Computed values

Crystal & Symmetry & System & Functional & Remark & Cell volume per atom [Å^3/atom] & measured \\
\hline
MgZr2N & C2/m & - & HISS & doubtful & 17.8 & - \\
TaPt$_{8}$ & I4/mmm, No. 139 & -1.6% uniaxial strain along [100] & r2SCAN & - & 15.3 & - \\
MgHg$_{4}$Se$_{2}$Te$_{3}$ & I$\bar{4}$m2, No. 119 & - & HISS & - & 32.0 & - \\
Pd7Tl & I4/mmm & - & r²SCAN+SOC & - & 15.7 & - \\
LaCePt$_{2}$In$_{6}$ & Amm2, No. 38 & - & MACE-MPA-0 (machine-learned potential) & - & 25.0 & - \\
Hf$_{2}$CrN & Immm, No. 71 & - & PBEsol & - & 14.8 & - \\
SrZn$_{5}$ & P6/mmm, No. 191 & - & r2SCAN & - & 18.2 & SrZn5 (Pnma): volume 19.59 Å³/atom (diffraction) \\
GeSi$_{3}$C$_{3}$Sn & Cm, No. 8 & -0.5% biaxial strain in the (010) plane & r2SCAN & - & 13.7 & - \\